r2SCAN+U gives Rb4SrPu3O12 (space group Im-3m) an energy above the ground-state hull of 0.0 meV per atom and a density of 6.80 g/cm³.

r2SCAN+rVV10 predicts that OsC3O3Cl2 (space group C2/m) has a shortest C–O bond length of 1.14 angstrom, a shortest Os–C bond length of 1.88 angstrom and a shortest Os–Cl bond length of 2.42 angstrom.

r2SCAN with spin–orbit coupling gives RbSbClF3 (space group P-1) a spin splitting of the valence band of 0.00 meV, an α (VB spin splitting) of 0.00 eV Å, a spin-orbit-induced spin splitting in the conduction band of 0.00 meV and a k-linear conduction-band spin-splitting coefficient of 0.00 eV Å.

r2SCAN+U gives LiCrSi2O6 pyroxene (space group P2_1/c) an effective mass of electrons of 8.00 m₀.

DFT (r2SCAN) gives YSc2Zr (space group Amm2) a real relative permittivity (n² − k²) at 633 nm of -0.68 and an Im(ε) at 633 nm of 26.

hybrid DFT (HSE06) predicts that MgTe (space group Pmmn) has a computed band gap of 3.24 eV. When MgTe (phase not stated) is measured, the band gap is 3.49 eV.

r2SCAN shifted to the HSE06 gap gives GeO2 (space group I-4m2) a n(0) of 1.56, an ε_inf of 2.44, an index of refraction at 589 nm of 1.58, a double refraction at long wavelengths of 0.010, a Δn at 589 nm of 0.010 and an Abbe's number of 51. In the lab, GeO2 (P42/mnm) shows an electronic permittivity of 4.1 (in the basal plane). In the lab, GeO2 (amorphous) shows a refractive index of 1.607 (at 589 nm). In the lab, GeO2 (hexagonal, P3121) shows a size of the birefringence of 0.04.

DFT (r2SCAN) gives SrNi2In9 (space group P6/mmm) a bulk modulus B of 58 GPa.

r2SCAN+rVV10 predicts that CaGaNpCl6 (space group P-31c) has an energy above the ground-state hull of 122 meV per atom, a cohesive energy of 4.15 eV per atom, a density of 3.45 g/cm³ and a formation energy per atom including spin-orbit coupling of -2.122 eV per atom.

DFT (r2SCAN) gives YRuIn (space group P-62m) an elastic modulus c11 of 138 GPa, an elastic modulus c12 of 92.8 GPa, an elastic modulus c13 of 101 GPa, an elastic modulus c33 of 111 GPa and an elastic modulus c44 of 50.6 GPa.

r2SCAN with spin–orbit coupling gives beta-KSiH3 (space group Pnma) a spin splitting of the valence band of 0.00 meV, an α (VB spin splitting) of 0.00 eV Å, a spin-orbit-induced spin splitting in the conduction band of 0.00 meV and a k-linear conduction-band spin-splitting coefficient of 0.00 eV Å.

r2SCAN+rVV10 gives Rb2SrPaS4 (space group P2/m) an absolute difference between majority- and minority-spin VBM energies of 2.02 eV and an energy separation between the spin-up and spin-down conduction band minima of 0.22 eV.